Crystal  Space group  System  Theory  Remark  Highest Γ-point phonon frequency [cm^-1]  experiment
A-La₂O₃  -  [11̄00]–[0001] shear strain: +5.4%  r2SCAN  without LO-TO splitting  447  unstrained La2O3 (P-3m1): highest zone-centre phonon 408 cm⁻¹ (single crystal, Raman spectroscopy)
wurtzite BP  -  -1.6% strain applied along the [0001] axis  r2SCAN  without LO-TO splitting  833  unstrained BP (zinc blende, F-43m): highest zone-centre phonon 794 cm⁻¹ (300 K, Raman scattering)
In₃Al₂AsSb₄  R3m  -  PET-MAD-S 1.6 (machine-learned potential)  without LO-TO splitting  348  -
Mg2YAg  F-43m  -  PBEsol  without LO-TO splitting  249  -
Ca₂Cu₂AsSb  P6̄m2  -  PBEsol  without LO-TO splitting  243  -
Sn3S2Se4  P-3m1  -  r2SCAN+D3(BJ)  without LO-TO splitting  328  -
La₃AlC  Pm3̄m  -  HSEsol  without LO-TO splitting  143  -
ReRh2  Cmcm  +2% biaxial strain in the (010) plane, other dimensions held  PBEsol  without LO-TO splitting  234  -
BaGa₂H₆  R3m  -  PET-MAD-S 1.6+D3(BJ) (machine-learned potential)  without LO-TO splitting  1847  -
Ca2MgNSb  P4/mmm  -  PET-OMAD-S (machine-learned potential)  without LO-TO splitting  486  -
In₂Al₂PAs₃  P3m1  (101̄0) in-plane biaxial strain of -2.4%  HSE06  without LO-TO splitting  450  -
La₄O  Pm3̄m  -  HSE06  without LO-TO splitting  236  -
PdV  Pm3̄m  -  HSEsol  without LO-TO splitting  175  -
Na₂AcYS₄  P2/m  at 6 GPa  HSE06  without LO-TO splitting  302  -
MoNi2  P6/mmm  -  EAM (force field)  without LO-TO splitting  259  -
NbCo₂Pt  Fm3̄m  -  HSE06  without LO-TO splitting  234  -